| crystal | symmetry | system | method | remark | result | experiment |
|---|---|---|---|---|---|---|
| Ag8CsLuSb4 | C2/m | - | DFT (PBE) | - | density 8.151 g/cm³; mean distance to the nearest neighbour 2.902 Å; lattice constant a 17.79 Å; lattice constant b 4.498 Å; lattice constant c 8.924 Å; β of the conventional cell 108.9 ° | - |
| Ge3Si4Sn3 | Imm2 | - | DFT (PBE) | - | energy of formation 0.1 eV/atom | - |
| AlGa3In2N6 | P31m | - | PBE0 | - | calculated band gap 3.1 eV | - |
| GeScGaTe4 | R3m | on the lattice of GeScSbTe4 | rev-vdW-DF2 | - | mean distance to the nearest neighbour 2.859 Å; mean distance from the Ga site to its 6 nearest neighbours 3.020 Å | - |
| simple cubic Ge | Pm-3m | - | GFN1-xTB (tight binding) | - | bulk modulus 100 GPa | Ge (Fd-3m): bulk modulus = 74.9 GPa (298 K) |
| Mo2Si4TiZr | Pmm2 | - | DFT (PBEsol) | - | density of states within about 0.2 eV of the Fermi level 0.505 states/eV per atom | - |
| EuOs4Sb12 | Im-3 | - | DFT (PBE) | - | lattice constant a 9.433 Å; density 9.393 g/cm³; mean distance to the nearest neighbour 2.707 Å; shortest distance from Sb to its first shell of neighbours 2.655 Å; longest distance from Sb to its first shell of neighbours 3.017 Å | a = 9.325 Å (single crystal, 296 K, single-crystal X-ray diffraction) |
| Al2RhRu | P4/mmm | in the RhCoAl2 lattice | LAK | - | calculated band gap 0.0 eV | - |
| TiTaNb2 | Pmmm | on the lattice of TiTaW2 | DFT (PBE) | - | density of states within about 0.2 eV of the Fermi level 1.522 states/eV per atom; mean Fermi velocity 4.333 10⁵ m/s | - |
| Al4IrNiRh2 | Pmm2 | - | DFT-LDA | doubtful: it includes the strain energy of another functional's geometry | energy of formation -0.9 eV/atom | - |
| MnO6Sr2Te | C2/m | - | DFT (PBEsol) | - | net moment 0.5 μB/atom | - |
| CuSeTeV | Pmm2 | - | rev-vdW-DF2 | - | net moment 0.0 μB/atom | - |
| In2Pt3 | P6_3/mmc | uniaxial strain ∥ [0001]: -2.25% | rev-vdW-DF2 | - | density of states within about 0.4 eV of the Fermi level 0.199 states/eV per atom | - |
| GeO3Zr | Amm2 | in the GeSnO3 lattice | DFT (PBE) | - | calculated band gap 2.5 eV | - |
| O6Pb2SnZr | Amm2 | - | DFT (PBEsol) | - | hole mass (harmonic mean over directions) 0.638 m_e | - |
| AgCsF3 perovskite | - | - | DFT (PBE) | - | density of states within about 0.2 eV of the Fermi level 0.225 states/eV per atom | - |
| HNaS | R3m | - | DFT-LDA | - | calculated smallest direct gap 3.207 eV | - |
| AlO6Sr2Ta | P4/mmm | biaxial ε∥ = +0.5%, (001) plane | SevenNet-l3i5 (machine-learned potential) | - | energy relative to the unstrained cell 0.668 meV/atom; mean in-plane stress, positive in tension 1.716 GPa | - |
| Ba3O9Sn2Ti | P4/mmm | biaxial ε∥ = -1.6%, (100) plane | rigid-ion Morse (force field) | - | volume 13 Å³/atom | - |
| GeSb2SeTe3 | Imm2 | at 1 GPa | DFT (PBEsol) | - | volume 29 Å³/atom | - |
| SSe3Sn6Te2 | C2/m | - | DFT (r2SCAN) | - | volume 28 Å³/atom | - |
| S5Se3Sn4 | - | freestanding sheet | HSE06@PBE | doubtful | ionization energy 6.6 eV | - |
| ZrGeN2 | R-3m | - | MACE-MPA-0 (machine-learned potential) | - | bulk modulus 149 GPa | - |
| half-Heusler GeNiTi | F-43m | - | DFT-LDA | - | energy of formation -0.8 eV/atom | - |
| Li3Pb | Fm-3m | - | DFT (PBEsol) | - | density of states within about 0.2 eV of the Fermi level 0.320 states/eV per atom; mean Fermi velocity 8.326 10⁵ m/s; shear modulus (Hill average) 18.05 GPa; Young's modulus (Hill average) 44.55 GPa; elastic constant C11 36.98 GPa; elastic constant C12 23.33 GPa | - |
| Hg2SeTe | P-4m2 | - | Stillinger-Weber (force field) | - | bulk modulus 46 GPa | - |
| Ge3Si11 | Imm2 | - | DFT (PBE) | - | hole mass (harmonic mean over directions) 0.194 m_e | - |
| B2Mn | P6/mmm | biaxial ε∥ = +0.8%, (0001) plane | PET-OMat-S (machine-learned potential) | - | volume 8 Å³/atom | unstrained B2Mn (P6/mmm): volume = 7.92 Å³/atom (diffraction) |
| GeN8Si4Sn | Pm | uniaxial strain ∥ [100]: -1.2% | DFT (PBE) | - | volume 12 Å³/atom | - |
| As3Ga3N4Sb2 | P3m1 | at 1 GPa | rVV10 | - | density of states within about 0.4 eV of the Fermi level 0.352 states/eV per atom | - |
| In6TeSSe4 | - | sheet, +3.2% uniaxial strain in its plane, at right angles to a shortest lattice vector | HSE06@PBE | - | calculated band gap 1.9 eV | - |
| Co3Cu | R-3m | - | DFT (r2SCAN) | - | net moment 1.4 μB/atom | - |